- Tl2SiTe3 (P-1): r²SCAN+rVV10 density ρ 6.70 g/cc, E_coh per atom 3.08 eV per atom
- RbScO2 (P63/mmc): HSE06 theoretical direct gap E_g^dir 5.55 eV, density ρ 4.61 g/cc
- LuMnPt (P-62m): r2SCAN largest site-resolved magnetic moment 4.03 μ_B, magnetization 0.00 T, magnitude of the spin polarisation of the Fermi-level density of states 0.0 %, energy of the lowest non-ferromagnetic order relative to the ferromagnetic state -81.8 meV per magnetic atom
- RuP4H4 (I222): r2SCAN volume per atom 12.1 Å^3/atom
- Ti2SnB (P63/mmc): r2SCAN net magnetization 0.00 μB per atom
- Ti7Rh9 (Pm-3m): PBE volume per atom 14.9 Å^3/atom
- YGaGeO5 (Pbam), nonmagnetic calculation: r2SCAN theoretical energy band gap 4.19 eV
- Al2Se3 (Cc): HSE06 theoretical energy band gap 2.94 eV [experiment: band gap = 3.1 eV]
- Cu2SnSiS4 (P3121): r²SCAN+rVV10 net magnetization 0.00 μB per atom
- NaLi3WO5 (P-1): r2SCAN net magnetization 0.00 μB per atom
- GdP (Fm-3m): r2SCAN E_form -1.79 eV per atom
- Li2WO4·H2O (P2/c): r²SCAN+rVV10 theoretical direct gap E_g^dir 4.17 eV
- LiBF4 (C2221): r2SCAN volume per atom 12.9 Å^3/atom [experiment: LiBF4 (P3121): volume = 12.67 Å³/atom (200 K, diffraction)]
- TaOs2Be (Fm-3m): r2SCAN density ρ 17.02 g/cc, E_coh per atom 7.25 eV per atom, DOS at the Fermi level 0.65 per eV per atom
- gillespite-type BaCrSi4O10: r²SCAN+U (remark: the magnetic order is undecided) largest site-resolved magnetic moment 3.01 μ_B, magnetization 0.00 T, energy of the lowest non-ferromagnetic order relative to the ferromagnetic state 0.0 meV per magnetic atom
- AgSr2CuO4 (P4/mmm): r2SCAN net magnetization 0.00 μB per atom